Computed values

At the PBEsol+D3(BJ) level, tetragonal BSb (boron antimonide) (space group P42/mnm, No. 136) (+1.2% [110]/[001] shear strain) shows a directionally averaged hole effective mass (harmonic mean) of 0.290 m_e, a strain energy per atom of 0.606 meV atom⁻¹ and a σ_shear of 0.876 GPa.
At the rev-vdW-DF2 level, rhombohedral BSe (boron monoselenide) (space group R-3m, No. 166) (at p = 2 GPa) shows a directionally averaged hole effective mass (harmonic mean) of 0.479 m_e.
According to MS0, triclinic CuAlSTe (space group P1, No. 1) (remark: doubtful) has a directionally averaged hole effective mass (harmonic mean) of 0.635 m_e.
According to DFT (LDA), orthorhombic SnO (tin monoxide) (space group Cmce, No. 64) (remark: doubtful: it relaxed to a cell whose proportions differ from the given one's by over 8%) has a directionally averaged hole effective mass (harmonic mean) of 0.785 m_e.
According to GLLB-SC, tetragonal KMg4PAs2 (space group P4/mmm, No. 123) (at p = 2 GPa) has a directionally averaged hole effective mass (harmonic mean) of 0.657 m_e.
According to r2SCAN+rVV10, Pb6H18F2N2Pd (space group C2/m) has a directionally averaged hole effective mass (harmonic mean) of 0.575 m_e.
According to DFT (PBEsol), Al2SnSe (space group I-42d) (remark: doubtful) has a directionally averaged hole effective mass (harmonic mean) of 0.479 m_e.
At the SCAN+rVV10 level, monoclinic ZrS3 (zirconium trisulfide) (space group P21/m, No. 11) (-1.5% [001] uniaxial strain) (remark: doubtful) shows a directionally averaged hole effective mass (harmonic mean) of 0.946 m_e. Experiment gives unstrained ZrS3 (P21/m) a hole mass of 0.49 m_e (along a, nano-ARPES).
At the DFT (r2SCAN) level, monoclinic MgSbTe2I (space group C2/m, No. 12) shows a directionally averaged hole effective mass (harmonic mean) of 0.527 m_e.
At the r2SCAN+D4 level, monoclinic C7H8S (space group P21, No. 4) (under biaxial strain of +2.4% in the (010) plane) shows a directionally averaged hole effective mass (harmonic mean) of 5.197 m_e.
At the DFT (r2SCAN) level, orthorhombic cesium copper hafnium selenide (Cs2Cu2HfSe4) (space group C222, No. 21) (remark: doubtful) shows a directionally averaged hole effective mass (harmonic mean) of 2.200 m_e.
At the HLE17 level, Ga2STe2 (space group Imm2) (-0.75% biaxial strain in the (100) plane) (remark: doubtful) shows a directionally averaged hole effective mass (harmonic mean) of 0.412 m_e.
According to r2SCAN+rVV10, monoclinic C3H3BrN2O3 (space group P21/m, No. 11) (under biaxial strain of +1% in the (001) plane) (remark: doubtful) has a directionally averaged hole effective mass (harmonic mean) of 2.735 m_e.
At the GFN1-xTB (tight binding) level, ZrGeSi4N8 (space group I-4) (remark: doubtful) shows a directionally averaged hole effective mass (harmonic mean) of 8.041 m_e.
At the DFT (r2SCAN) level, tetragonal Sr2CaNBi (space group P4/mmm, No. 123) shows a directionally averaged hole effective mass (harmonic mean) of 0.160 m_e and an ω_max(Γ) of the simulation cell of 393.5 1/cm.
According to rVV10, CBr4 (space group I-42m) has a directionally averaged hole effective mass (harmonic mean) of 1.330 m_e.
According to DFT (r2SCAN), rhombohedral Pb2Cd3S4Se (space group R3m, No. 160) has a directionally averaged hole effective mass (harmonic mean) of 0.445 m_e.
According to hybrid DFT (HSE06), C12H36Cl12O6S6Tc3 (space group P-1) (remark: doubtful) has a directionally averaged hole effective mass (harmonic mean) of 4.860 m_e.
According to rVV10, monoclinic LiH4PCO3 (space group P21/c, No. 14) (+2.4% [010] uniaxial strain) (remark: doubtful) has a directionally averaged hole effective mass (harmonic mean) of 3.949 m_e.
According to r2SCAN+D3(BJ), rhombohedral YOI (yttrium oxyiodide) (space group R-3m, No. 166) (under biaxial strain of +2.4% in the (0001) plane) has a directionally averaged hole effective mass (harmonic mean) of 0.835 m_e, a strain energy per atom of 10.87 meV atom⁻¹ and a ⟨σ_∥⟩ (tension positive) of 3.029 GPa.
According to DFT (r2SCAN), monoclinic sodium barium iron nitride (NaBa2Fe2N3) (space group C2/c, No. 15) (remark: doubtful) has a directionally averaged hole effective mass (harmonic mean) of 0.976 m_e.
According to r2SCAN+D3(BJ), orthorhombic gallium aluminum selenide (GaAlSe3) (space group Cmc21, No. 36) ((010)-plane biaxial strain: +2.4%, cell clamped out of plane) has a directionally averaged hole effective mass (harmonic mean) of 0.576 m_e, a strain energy per atom of 12.26 meV atom⁻¹ and a ⟨σ_∥⟩ (tension positive) of 3.530 GPa.
According to DFT (r2SCAN), orthorhombic Ag2O3 (silver(III) oxide) (space group Fdd2, No. 43) (under biaxial strain of +1% in the (100) plane) (remark: doubtful) has a directionally averaged hole effective mass (harmonic mean) of 3.040 m_e.
At the GLLB-SC level, rhombohedral GaBPAs (space group R3m, No. 160) shows a directionally averaged hole effective mass (harmonic mean) of 0.227 m_e.
According to DFT (PBEsol), tetragonal Zn2HgS2Te (space group I-4m2, No. 119) has a directionally averaged hole effective mass (harmonic mean) of 0.140 m_e.
At the DFT (r2SCAN) level, tetragonal Al4SnSb2Se (space group I-42m, No. 121) shows a directionally averaged hole effective mass (harmonic mean) of 0.286 m_e, a G_H of 30.59 GPa, an isotropic Young's modulus in the Voigt–Reuss–Hill (VRH) scheme of 77.14 GPa, a single-crystal elastic constant C11 of 81.50 GPa and a single-crystal elastic constant C12 of 41.19 GPa.
According to rev-vdW-DF2, monoclinic Mo3S2Se4 (space group Cm, No. 8) has a directionally averaged hole effective mass (harmonic mean) of 0.898 m_e.
According to DFT (LDA), hexagonal SbF3 (antimony trifluoride) (space group P63/mmc, No. 194) has a directionally averaged hole effective mass (harmonic mean) of 1.698 m_e.
According to DFT (r2SCAN), trigonal Ca2MnZnO2SeS (space group P3m1, No. 156) has a directionally averaged hole effective mass (harmonic mean) of 0.594 m_e and a highest spin magnetic moment among all atomic sites of 4.356 Bohr magnetons.
According to HSE06+D3, triclinic C8H6BrN (space group P-1, No. 2) (remark: doubtful) has a directionally averaged hole effective mass (harmonic mean) of 3.669 m_e.
According to DFT (LDA), Sn2H2Cl4 (space group P21/c) has a directionally averaged hole effective mass (harmonic mean) of 2.097 m_e.
According to r2SCAN+SOC, TaO2 (space group I41/a) (+1.5% shear strain between [110] and [001]) has a directionally averaged hole effective mass (harmonic mean) of 2.546 m_e, a strain energy per atom of 0.846 meV atom⁻¹ and a σ_shear of 1.542 GPa.